Computed values

bismuth manganese oxide (BiMn2O6) (P-31m) by r2SCAN meta-GGA => ωp,mid/ωp,max (principal values) 0.88, solar-weighted absorptance of a planar surface 73 %, T_vis (daylight, 10 nm thick film) 68 %, plasmonic quality factor −ε1/ε2 at 633 nm 0.00, R(633 nm) 20 %, absolute reflectance anisotropy between polarizations at 633 nm 0 points
lithium vanadium oxide (Li4V7O12) (P21) by r2SCAN+U, with HSE06's ε∞ => static dielectric constant κ 19.7
YIn(BO3)2 (R-3) by r2SCANh (remark: without LO-TO splitting) => highest Γ-point phonon frequency 1254 cm^-1
AlV2O6 (P21), temperature: 300 by Boltzmann equation in the hybrid HSE06 (remark: without scattering by spins) => average lattice thermal conductivity at 300 K (HSE06) 6.99 W/m-K, HSE06-BTE phonon thermal conductivity at 300 K, minimised over all directions 5.58 W/m-K, κL,max/κL,min at 300 K (HSE06, BTE) 1.75
double perovskite Sr2YSbO6 by DD-r2SCANH with spin-orbit coupling => calculated band gap 7.18 eV
Lu3In5O12 (Ia-3d) by r2SCAN meta-GGA => bulk modulus K 147 GPa
lanthanum gold silicide (LaAu3Si2) (P6/mmm) by Meep, on r2SCAN => wire-grid PER at 365 nm 26.4 dB, WGP transmittance at 365 nm 65 %
YbAgS2 (I41/amd) by r2SCAN meta-GGA => average volume per atom 21.0 A^3/atom [measured: volume = 21.16 Å³/atom (diffraction)]
ThCoSn intermetallic (P-62m) by r2SCAN, from the optical spectrum => plasma frequency of the conduction electrons 2.12 eV
erbium zinc germanide (Er2ZnGe3) (Fmmm) by r2SCAN meta-GGA => shear elastic modulus 16 GPa, elastic modulus 44 GPa
cesium magnesium hydride (Cs2MgH4) (Pnma) by HSE06 hybrid DFT => calculated band gap 4.87 eV
MgGeAs2 (I-42d), temperature: 300, mass of: Mg, mass: 112.4 by Boltzmann equation in PET-MAD, on a structure that the potential relaxed and DFT didn't, with Mg's mass set to 112.4 => off-diagonal share of the phonon thermal conductivity at 300 K (BTE, machine-learned force field, mass of one atomic species changed) 1.00 %, relative contribution of four-phonon processes to the scattering of heat-carrying modes at 300 K, from the Boltzmann transport equation with a machine-learned potential and one element's atomic mass modified 8.0 %, phonon mean free path at 50% cumulative lattice thermal conductivity at 300 K (BTE, machine-learning potential, one element's mass changed) 190.7 nm, a-axis phonon thermal conductivity κph at T = 300 K (Boltzmann transport, machine-learned force field, one element's mass artificially changed) 10.57 W/m-K, lattice thermal conductivity along the b axis at 300 K from the Boltzmann transport equation using a machine-learning potential with the atomic mass of one element changed 10.57 W/m-K, MLIP-based κph parallel to c at 300 K from the Peierls–Boltzmann equation, with one element assigned a different atomic mass 10.14 W/m-K
manganese chromium sulfide (MnCr2S4) (C2/m) by r2SCAN meta-GGA => MFP below which phonons contribute 50% of κ_lat at 300 K (r²SCAN, BTE) 24.2 nm, proportion of the scattering of heat-conducting phonons due to four-phonon processes at 300 K with the r²SCAN meta-GGA 7.2 %
barium silver telluride (BaAg4Te3) (P4/mmm), (102) surface by r2SCAN+rVV10 => ionization potential (IP) 4.25 eV
KSrYWO6 (F-43m) by TASK => calculated band gap 3.57 eV
Sc2TeSe2 (011) surface (Immm) by r2SCAN meta-GGA => ionization potential (IP) 5.77 eV